First-principles data

[r2SCAN] rhombohedral Ag2Pd5 (R-3m, no. 166): net moment = 0.0 μB/atom
[r2SCAN] Pu4ZrO10 (R-3m): net moment = 0.0 μB/atom
[r2SCAN] monoclinic Ga20Ni11U4 (C2/m, no. 12): net moment = 0.0 μB/atom
[r²SCAN+rVV10] monoclinic Ba2Cs3S6U (C2/m, no. 12): net moment = 0.1 μB/atom
[r2SCAN] monoclinic MgO8Ru2Tl (C2/m, no. 12): net moment = 0.2 μB/atom
[r2SCAN] tetragonal CrMn2Ti (P4/mmm, no. 123): net moment = 0.4 μB/atom
[r2SCAN] monoclinic NiRuSe4 (P21/c, no. 14): net moment = 0.0 μB/atom
[r²SCAN+U+rVV10] NiSO4 (P21/m): net moment = 0.0 μB/atom
[r2SCAN] monoclinic MnAlGe (manganese aluminum germanide) (Cm, no. 8): net moment = 0.0 μB/atom; vs measured: MnAlGe (Cu2Sb type, P4/nmm): saturation moment per atom = 0.567 μB (spontaneous moment)
[r²SCAN+U+rVV10] trigonal Br8Co2NaRb3 (P-3m1, no. 164): net moment = 0.0 μB/atom
[r2SCAN] orthorhombic FePd (iron palladium) (Pmma, no. 51): net moment = 1.8 μB/atom; vs measured: FePd (alloy, Fm-3m): saturation moment per atom = 1.685 μB (magnetic induction)
[r2SCAN] cubic Fe6InSc12 (Im-3, no. 204): net moment = 0.4 μB/atom
[r2SCAN] tetragonal AlIn2Sc9 (P4/mmm, no. 123): net moment = 0.5 μB/atom
[r2SCAN] Ta5W4Mn (P4/mmm): net moment = 0.0 μB/atom
[r2SCAN] tetragonal Fe11Ge5 (P4/mmm, no. 123): net moment = 1.8 μB/atom
[r2SCAN] tetragonal FePdPt4 (P4/mmm, no. 123): net moment = 0.8 μB/atom